DFT results

SiO₂ in I4₁/amd, No. 141 | SCAN | volume per atom: 9 Å3/atom [expt.: SiO2 (P3221): volume 13.03 Å³/atom (diffraction)]
Si₂GeN₄ in P2₁/m, No. 11, -1% uniaxial strain along [100] | GFN1-xTB (tight binding) | hole conductivity effective mass (directional harmonic mean): 2.089 m_e | strain-induced change in total energy: 0.641 meV/atom | uniaxial stress (tension positive): -1.729 GPa
Dy₆Ni₁₃Zn₄ in Im3̄m, No. 229 | PBE | unit-cell parameter a: 8.933 Å
ordered In₁.₅Ga₀.₅O₃ in R3, No. 146 | PBE | unit-cell parameter a: 5.455 Å | c lattice constant: 14.45 Å | crystal density: 6.826 g cm⁻³ | mean distance to the closest neighbouring atom: 2.077 Å
cinnabar-type CdTe in P3₁21, No. 152, +3% biaxial strain in the (10-10) plane | PBE (remark: doubtful) | strain-induced change in total energy: 10.49 meV/atom
LaZn₂InAs in P4/nmm, No. 129 | WC | formation energy per atom: -0.4 eV per atom
α-CsPbBr₃, -1.2% uniaxial strain along [110] | PBEsol | hole conductivity effective mass (directional harmonic mean): 0.133 m_e | strain-induced change in total energy: 0.275 meV/atom | uniaxial stress (tension positive): -0.168 GPa [expt.: unstrained CsPbBr3 (Pnma): hole mass 0.26 m_e (angle-resolved photoelectron spectroscopy)]
Ta4MoC5 in R-3m | r²SCAN | mean density of states in a window of roughly ±0.2 eV centred on EF: 0.350 states/eV per atom
LiIO3 in P63, +2% biaxial strain in the (0001) plane | PBE | low-frequency dielectric constant: 8 [expt.: unstrained LiIO3 (P63): static permittivity 6.6 (for longitudinal-wave transducer element)]
NiMn₂Te₄ in Fd3̄m, No. 227 | WC (remark: doubtful) | mean density of states in a window of roughly ±0.4 eV centred on EF: 0.562 states/eV per atom | spin polarisation near the Fermi level: 40.71 % | largest local spin magnetic moment μ_spin: 3.518 μB
CaAgGe in P6̄2m, No. 189, +1.5% biaxial strain in the (0001) plane, other dimensions held | r²SCAN | mean distance to the closest neighbouring atom: 2.887 Å | minimum first-shell distance around Ag: 2.791 Å | maximum first-shell bond length around silver: 3.472 Å
Sn2SSe in Pmn21 | r²SCAN | hole conductivity effective mass (directional harmonic mean): 0.247 m_e
InI in Cmcm | GW (G₀W₀@LDA) | calculated direct gap Eg,dir: 2.094 eV
Gd₂CoGa₈ in P4/mmm, No. 123 | PBE+U | unit-cell parameter a: 4.273 Å | c lattice constant: 11.21 Å [expt.: a = 4.265, c = 11.099 Å (tetragonal Ho2CoGa8 type, powder XRD)]
Li₈TiO₆ in R3̄, No. 148, at 9 GPa | PBEsol (remark: doubtful) | average electron effective mass: 3.53 m_e
InGaNAs in R3m, +1% biaxial strain in the (11-20) plane | LDA | c lattice constant: 19.77 Å | crystal density: 6.194 g cm⁻³ | mean distance to the closest neighbouring atom: 2.218 Å | minimum first-shell distance around As: 2.498 Å | maximum first-shell bond length around arsenic: 2.539 Å | ε⊥ (normal to the (112̄0) plane): -1.374 %
MgIrP2 in R3m | PBE | crystal density: 5.512 g cm⁻³ | mean distance to the closest neighbouring atom: 2.322 Å | unit-cell parameter a: 3.866 Å | c lattice constant: 19.45 Å | mean distance between the iridium site and the 4 closest atoms: 2.276 Å
SnZnTe₂ in P6̄m2, No. 187 | HSE06@PBE (remark: doubtful) | calculated bandgap energy: 0.8 eV
Mn4AsP3 in P-6m2 | PBE | total magnetic moment per atom: 1.1 Bohr magnetons per atom
akimotoite (MgSiO₃) in R3̄, No. 148, -3% biaxial strain in the (0001) plane, other dimensions held | rigid-ion Morse (force field) | strain-induced change in total energy: 29.95 meV/atom | mean in-plane stress σ∥ (positive = tensile): -18.69 GPa
W2S3Se, sheet, +3% biaxial strain in its plane | GFN1-xTB (tight binding) | strain-induced change in total energy: 21.52 meV/atom | avg. in-plane σ2D (tension > 0): 3.613 N/m
fcc In | PBE | elastic stiffness c44: 8.17 GPa
Ag₂ReMoO₆ in R3̄, No. 148 | rSCAN | mean density of states in a window of roughly ±0.2 eV centred on EF: 0.287 states/eV per atom
SnVN₂F₂ in Pm, No. 6 | HSE03 | total magnetic moment per atom: 0.2 Bohr magnetons per atom
La₂LuAlO₆ in R3̄, No. 148 | r²SCAN | calculated bandgap energy: 4.8 eV
1T-HfS2 in P-3m1, -3.6% biaxial strain in the (0001) plane | HSE06@PBE | calculated direct gap Eg,dir: 2.369 eV
BaCuSeF in P4/nmm, No. 129 | LDA | hole conductivity effective mass (directional harmonic mean): 0.614 m_e
Sn in Imma, No. 74 | PBE (remark: doubtful) | total energy with respect to the Pm3̄m structure: -52.75 meV/atom
TiVGe₂Si₂ in C2, No. 5, +2.4% shear strain between [010] and [100] | r²SCAN | mean density of states in a window of roughly ±0.2 eV centred on EF: 0.340 states/eV per atom | strain-induced change in total energy: 2.869 meV/atom | tangential stress: 2.704 GPa
ScAl3N4 in P3m1 | r²SCAN | calculated bandgap energy: 3.5 eV
CuAlCl₄ in P2/m, No. 10 | r²SCAN (remark: doubtful) | hole conductivity effective mass (directional harmonic mean): 4.947 m_e
YSc2InN4 in I-4m2, +2% biaxial strain in the (001) plane | PBE | ε⊥ (normal to the (001) plane): -1.330 %